Crystal & Space group & Case & Theory & Remark & Result & measured \\
\hline
zinc-blende AlSb & - & point defect Mo_Al, 1/16 substitution & HSE & - & net spin moment of the cell 1 μB; largest spin moment on one atom 0.971 μB & - \\
Co₂Cu₃Al₂(112̄0) surface & R3m & 3.9 Å thick & r²SCAN & - & density of states within about 0.2 eV of the Fermi level 0.492 states/eV per atom; spin polarisation near the Fermi level -14.46 %; largest spin moment on one atom 2.080 μB & - \\
stannite Cu₂HgGeS₄ & - & point defect Ta_Ge, 1/4 substitution & LDA & doubtful & net spin moment of the cell 0.322 μB; largest spin moment on one atom 0.114 μB & - \\
Cs₂NbClI₅ & I4mm & neutral point defect V_I (site 2 of 2), 36-atom supercell & HSE & - & density of states within about 0.4 eV of the Fermi level 0.325 states/eV per atom & - \\
D019 Ti₃In & P6₃/mmc & point defect Cd_Ti, 1/18 substitution & GGA-PBEsol & - & density of states within about 0.4 eV of the Fermi level 1.241 states/eV per atom & - \\
MgZn₂O₃ & P3m1 & point defect Ga_Zn (site 4 of 4), 1/16 substitution & rev-vdW-DF2 & - & theoretical widest gap near the Fermi level 0.926 eV; theoretical gap between filled and empty levels 0.000 eV & MgZn2O3 (alloy, P63mc): band gap 3.99 eV (film, optical transmission) \\
Co₄Ga₃Ge & P4/mmm & - & r²SCAN & - & density of states within about 0.4 eV of the Fermi level 0.434 states/eV per atom; largest spin moment on one atom 0.775 μB & - \\
Y₃Ru₂Ni & P4/mmm & neutral point defect Ru_Y (8-fold site), 24-atom cell, chemical potentials of the pure elements & PET-OMat-S (machine-learned potential) & doubtful: a label or description may not fit the structure that was computed & defect formation energy 2.04 eV & - \\
Rb₂K₂BeAs₂(112̄0) surface & R3̄m & 14.2 Å thick & HSE & - & theoretical band gap 0.85 eV & - \\
Y4Cu3Zn & P4/mmm & - & r²SCAN & - & density of states within about 0.4 eV of the Fermi level 0.647 states/eV per atom & - \\
triclinic CuWO₄ & P1̄ & point defect Ag_W, 1/4 substitution & r²SCAN & not the ground state; doubtful: two programs disagree under PBEsol & net spin moment of the cell 3.008 μB & - \\
hP12-WB2 & P63/mmc & Pd substituting for W, 6.25% Pd & r2SCAN+SOC & - & density of states within about 0.4 eV of the Fermi level 0.256 states/eV per atom & - \\